DFT results

CdIn2S4 (Fd-3m) by PET-MAD-S 1.6 (machine-learned potential) → average volume per atom 23 A^3/atom [expt.: volume 22.48 Å³/atom (diffraction)]
Al3CuLa (I4mm) by GGA-PBE → density of states within about 0.2 eV of the Fermi energy 0.288 states/eV per atom
ordered PbMgS1.75Se0.25 (Cm), ε_biax = -0.5% in the (100) plane by GGA-PBEsol → lattice parameter along the a axis 16.64 Å, b-axis lattice constant 8.597 Å, unit-cell edge length c 5.981 Å, density 4.773 g cm⁻³, average nearest-neighbour interatomic distance 2.566 Å, distance from magnesium to the closest atom in its first coordination shell 2.435 Å
ordered CoGe0.25Si0.75 (R3), ε_biax = +0.5% in the (0001) plane by r2SCAN meta-GGA → calculated E_gap 0.0 eV
Ni2PdPtGe4 (Pm) by MACE-MPA-0 (machine-learned potential) (remark: without LO-TO splitting) → highest Γ-point phonon frequency 230 cm⁻¹
orthorhombic cadmium stannate by HSE06 hybrid DFT → calculated E_gap 1.9 eV
Y2Lu4O9 (R3) by MACE-MPA-0 (machine-learned potential) → C44 86.16 GPa, Poisson's ratio (Hill) 0.352, longitudinal acoustic velocity (polycrystalline average) 5.139 km s⁻¹, polycrystalline transverse sound velocity 2.458 km s⁻¹, Debye temperature (elastic) 349.3 K
hcp copper (P63/mmc), ε_biax = -1.6% in the (0001) plane by PBE+D3(BJ) → average volume per atom 11 A^3/atom [expt.: unstrained Cu (Fm-3m): volume 11.79 Å³/atom (293 K, diffraction)]